Comparing methods with experiment: volume

CsGaHP3O10 (C2)
- calculated, r2SCAN: 14.34 Å³/atom
- measured: 14.22 Å³/atom (295 K, diffraction)

Co2(AsO4)(OH) (Pnnm)
- calculated, r2SCAN+U: 12.04 Å³/atom
- measured: 11.88 Å³/atom (293 K, diffraction)

colquiriite LiCaAlF6
- calculated, LDA: 10.95 Å³/atom
- calculated, PET-MAD-S 1.6+D3(BJ) (machine-learned potential): 11.45 Å³/atom
- calculated, HSE06: 11.73 Å³/atom
- calculated, r2SCAN: 11.55 Å³/atom
- calculated, PBE0: 11.73 Å³/atom
- measured: 11.63 Å³/atom (diffraction)
- measured: 11.63 Å³/atom (diffraction)

Pr7Co6Al7 (P4/mbm)
- calculated, r2SCAN: 20.47 Å³/atom
- measured: 20.09 Å³/atom (diffraction)